ScHfSnN (space group P-3m1)
functional: DFT (r2SCAN)
calculated electronic band gap: 0.00 eV

La3N2 (space group R-3m), on the lattice of Y3N2
functional: HSE06+D3(BJ)
calculated electronic band gap: 0.00 eV

tetragonal MnCoZn4 (space group P4/mmm), under uniaxial strain of -1% in the [100] direction
functional: vdW-DF2
calculated electronic band gap: 0.00 eV

wurtzite BAs (space group P63mc), at 12 GPa
functional: DD-RSH-CAM
calculated electronic band gap: 1.72 eV
observed: BAs (cubic, F-43m) at ambient pressure: band gap 1.81 eV

triclinic ZnIn2S2Se2 (space group P1), P = 6 GPa
functional: hybrid DFT (HSE06)
calculated electronic band gap: 2.26 eV

PtPd2Cd (space group P4/mmm), on the lattice of PtPd2In
functional: hybrid DFT (HSE06)
calculated electronic band gap: 0.00 eV

orthorhombic Zr3TiN4 (space group Pmm2)
functional: r2SCAN+D3(BJ)-ATM
calculated electronic band gap: 0.00 eV

rhombohedral AuCuF6 (space group R-3)
functional: PBE0
remark: doubtful
calculated electronic band gap: 1.15 eV

BeCu2SiTe4 (space group I-42m)
functional: DFT (r2SCAN)
calculated electronic band gap: 0.31 eV

monoclinic CdHgSe2 (space group Cm), biaxially strained by +1.5% in the (001) plane
functional: B3PW91
calculated electronic band gap: 0.81 eV

HfTaSe2Te2 (space group P-3m1)
functional: optB88-vdW
calculated electronic band gap: 0.00 eV

rhombohedral ZnCN2 (space group R-3m)
functional: B3LYP
calculated electronic band gap: 3.64 eV
observed: ZnCN2 (I-42d): band gap 4.32 eV (indirect gap)

rhombohedral SnS2 (space group R-3m)
functional: LDA (VWN)
calculated electronic band gap: 1.22 eV
observed: SnS2 (P-3m1): band gap 2.34 eV (indirect absorption edge at 5-300 K)

orthorhombic Ge3TiO8 (space group Pmmm), in the Ge3SiO8 lattice
functional: hybrid DFT (HSE06)
calculated electronic band gap: 3.33 eV

trigonal InAl2PAs2 (space group P3m1), under uniaxial strain of -1% in the [0001] direction
functional: hybrid DFT (HSE06)
calculated electronic band gap: 1.65 eV

rhombohedral NaLuSb2O6 (space group R3)
functional: DFT (PBEsol)
remark: doubtful: two programs disagree under PBEsol
calculated electronic band gap: 1.61 eV